Computed values

crystal & space group & system & theory & remark & calculated E$_g$ [eV] & observed \\
\hline
K$_3$Ni$_2$O$_4$Rb & Amm2, No. 38 & - & HSE06 hybrid DFT & - & 3.74 & - \\
4H-tin disulfide & - & sheet, number of layers: 5 & DFT-LDA & - & 1.02 & bulk SnS2 (4-layer polytype, P63mc): band gap = 2.22 eV (optical absorption) \\
BInP$_2$ (11$\bar{2}$0) surface & R3m, No. 160 & thickness t = 7.4 Å & DFT (PBE) & - & 0.60 & - \\
Hf$_3$SSe$_5$ & R3, No. 146 & - & DFT-LDA & - & 0.45 & - \\
ordered Ge$_{0.5}$Si$_{0.5}$O$_2$ (010) surface & P2$_1$/c, No. 14 & thickness t = 4.3 Å & DFT (PBEsol) & - & 3.20 & - \\
AuIrSn$_2$Zr$_2$ (11$\bar{2}$0) surface & R3m, No. 160 & thickness t = 6.8 Å & r2SCAN+D3(BJ)-ATM & - & 0.00 & - \\
Li2TaNbO6 & R3 & - & DFT (PBE) & - & 4.10 & - \\
YSc2N3 & C2/m & - & PBE0 & - & 1.60 & - \\
wurtzite GaP & P63mc & (11-20) surface, 5.8 Å film & DFT (PBE) & - & 1.15 & GaP (P63mc): band gap = 2.19 eV (nanostructure, film, 10 K, photoluminescence excitation) \\
Cd$_3$SSe$_3$Zn & Cm, No. 8 & - & HSE06 hybrid DFT & - & 1.74 & - \\
B1 sodium iodide (110) surface & - & thickness t = 11.3 Å & HSE06 hybrid DFT & - & 4.18 & bulk NaI (Fm-3m): band gap = 5.86 eV \\
GaIn$_3$SSe$_3$ & Pm, No. 6 & - & HSE06+D3(BJ)-ATM & - & 1.26 & - \\
quartz-type germanium dioxide (0001) surface & - & thickness t = 5.8 Å & HSE06 hybrid DFT & - & 3.48 & bulk GeO2 (hexagonal, quartz type, P3121): band gap = 6.6 eV \\
GaB2Al3N6 & P31m & - & DFT (PBEsol) & - & 3.83 & - \\
BiCd$_2$Ga$_2$S$_8$Sb & C2, No. 5 & - & r2SCAN+D3(BJ) & - & 1.11 & - \\
CsSrCl3 & Cmcm & (110) surface, 12.4 Å film & HSE06@PBE & - & 6.07 & - \\
Ge2SSe & P21/m & sheet, 3 layers & rev-vdW-DF2 & - & 1.11 & bulk Ge2SSe (alloy, Pnma): band gap = 1.28 eV (optical absorption) \\
ordered Mg$_{0.5}$Cd$_{0.5}$Te & I$\bar{4}$2d, No. 122 & - & HSE06 hybrid DFT & - & 2.48 & - \\
α-gallium telluride & - & sheet, layer count 1 & PBE+D4 & doubtful: the k-mesh, or the interpolation on it, may be too coarse & 1.29 & GaTe (C2/m): band gap = 1.67 eV (nanostructure, 4 layers, room-temperature photoluminescence peak) \\
GaInO$_8$Sc$_2$Zn$_2$ & Cm, No. 8 & - & HSE06 hybrid DFT & - & 3.46 & - \\
PaC2 & - & (001) film, about 9 Å thick, with Ge for the outermost C & r2SCAN meta-GGA & - & 0.00 & - \\
tin & - & (111) film, thickness of about 8 Å, with substitution of the outermost Sn by Sb & r2SCAN meta-GGA & - & 0.00 & - \\
ordered SnSe$_{0.75}$S$_{0.25}$ & Pm$\bar{3}$m, No. 221 & - & r2SCAN meta-GGA & - & 0.00 & SnSe0.75S0.25 (alloy, Pnma): band gap = 0.94 eV (300 K) \\
2H-silicon (0001) surface & - & 15.9-Å-thick slab passivated with hydrogen & HSE06@PBE & - & 1.24 & bulk Si (4-layer polytype, P63/mmc): band gap = 1.2 eV (optical transmission) \\
MnSnGe & P4/nmm & (100) surface, 8.6 Å film & WC & not the ground state & 0.00 & - \\
CNNbTi (110) surface & P4/mmm, No. 123 & thickness t = 6.6 Å & DFT (PBEsol) & - & 0.00 & - \\
Ge$_2$SSe$_3$Sn$_2$ & Pm, No. 6 & - & GLLB-SC & - & 1.13 & - \\
N$_5$Sc$_4$Y & C2/m, No. 12 & - & revPBE & doubtful: the gap is so narrow that the bands may be crossed or inverted & 0.05 & - \\
As$_2$CaCoFe (100) surface & I$\bar{4}$m2, No. 119 & thickness t = 3.9 Å & PW91 & doubtful & 0.00 & - \\
In2Ga2AlP5 & Cm & - & HSE06@PBE & - & 2.15 & - \\
BC$_2$N (110) surface & P222$_1$, No. 17 & thickness t = 7.7 Å & DFT (PBE) & - & 0.67 & bulk BC2N (phase not stated): band gap = 2.0 eV \\
Cd2MgSe3 & I-4m2 & (100) surface, 10.7 Å film & r2SCAN meta-GGA & - & 2.11 & - \\